When PtNiSi2 (Pmn21) is calculated with DFT (PBE), the N(E) within ~0.2 eV of EF is 0.268 states/eV per atom.

When HfTaSe4 (No. 164) (sheared by +1.2% between the [11-20] and [0001] axes) is calculated with rev-vdW-DF2, the N(E) within ~0.2 eV of EF is 0.399 states/eV per atom, the ΔE vs. the undeformed cell is 0.174 meV/atom and the shear stress τ is 0.194 GPa.

When unstrained FeAl (Pm-3m) is measured, the ordered moment is 0 μB (for Fe). We ran revPBE on FeAl (Pm-3m) (+0.8% biaxial strain in the (001) plane) and found that its N(E) within ~0.2 eV of EF is 1.157 states/eV per atom, its ⟨vF⟩ is 2.919 10⁵ m/s, its degree of spin polarisation around EF is -77.92 %, its largest single-site spin moment (m_max) is 0.764 μB, its ΔE vs. the undeformed cell is 1.143 meV/atom and its direction-averaged in-plane stress σip (positive for tension) is 1.772 GPa.

We ran r2SCAN meta-GGA on CsNbS3 (No. 221) and found that its N(E) within ~0.2 eV of EF is 0.371 states/eV per atom.

We ran WC on L11 NiCu (uniaxial ε_[1-100] = -2.4%, ε⊥ = 0) and found that its N(E) within ~0.2 eV of EF is 0.778 states/eV per atom and its ⟨vF⟩ is 3.774 10⁵ m/s.

We ran DFT (PBE) on ordered Hf0.8Zr0.2N (No. 166) (under biaxial strain of -1.5% in the (0001) plane, other dimensions fixed) and found that its N(E) within ~0.2 eV of EF is 0.307 states/eV per atom, its ΔE vs. the undeformed cell is 10.37 meV/atom and its direction-averaged in-plane stress σip (positive for tension) is -9.837 GPa.

When AgInSn (F-43m) is calculated with DFT (PBE), the N(E) within ~0.2 eV of EF is 0.327 states/eV per atom, the ⟨vF⟩ is 9.308 10⁵ m/s, the stiffness matrix element C11 is 43.26 GPa, the stiffness matrix element C12 is 44.04 GPa and the stiffness matrix element C44 is -1.34 GPa.

We ran DFT (PBEsol) on Hf2Nb3N5 (No. 187) and found that its N(E) within ~0.2 eV of EF is 0.348 states/eV per atom.

When Fe5Co3Pt2 (No. 166) is calculated with r2SCAN meta-GGA, the N(E) within ~0.2 eV of EF is 0.884 states/eV per atom, the degree of spin polarisation around EF is -68.65 % and the largest single-site spin moment (m_max) is 3.167 μB.

We ran DFT (PBEsol) on TiNbO4 (P-4m2) (at 3 GPa) and found that its N(E) within ~0.2 eV of EF is 0.706 states/eV per atom, its degree of spin polarisation around EF is 83.68 % and its largest single-site spin moment (m_max) is 0.350 μB.

When MgAg2In (No. 225) (cell parameters taken from MgAg2Cd) is calculated with r2SCAN+rVV10, the N(E) within ~0.2 eV of EF is 0.194 states/eV per atom and the ⟨vF⟩ is 14.70 10⁵ m/s.

We ran PBE+D3(BJ) on MoReS2Te2 (P-6m2) and found that its N(E) within ~0.2 eV of EF is 0.427 states/eV per atom.